{"compound": "Li3CrH7", "space_group": "Cm", "method": "DFT (r2SCAN)", "volume per atom [Å^3/atom]": 7.8}
{"compound": "V2Rh9Cu", "space_group": "P4/mmm", "method": "DFT (r2SCAN)", "volume per atom [Å^3/atom]": 13.4}
{"compound": "garnet-type Ca3Fe2Ge3O12", "method": "r2SCAN+U", "volume per atom [Å^3/atom]": 11.7, "measured": "volume 11.69 Å³/atom (300 K, diffraction)"}
{"compound": "Li2SmErSe4", "space_group": "P2/m", "method": "DFT (r2SCAN)", "volume per atom [Å^3/atom]": 23.4}